compound; space group; system; functional; result; experiment
Sn₂LaTaO₆; Pmm2; -; PBEsol; volume 17 Å³ per atom; -
cubic CsPbF₃; -; -; PBE; "lattice constant a 4.896 Å; density 5.620 g/cm³; mean distance to the nearest neighbour 2.651 Å; shortest distance from F to its first shell of neighbours 2.448 Å; longest distance from F to its first shell of neighbours 2.448 Å"; a = 4.803 Å (298 K, neutron powder diffraction), density 6 g/cm³
CdZnCl₄; P2/m; -; GW (G0W0 from PBE); calculated band gap 5.6 eV; -
Sn₃PbO₄; -; 2D sheet, -1.6% uniaxial strain in its plane, at right angles to a shortest lattice vector; PBEsol; "energy relative to the unstrained cell 2.201 meV/atom; uniaxial stress, positive in tension -1.212 N/m"; -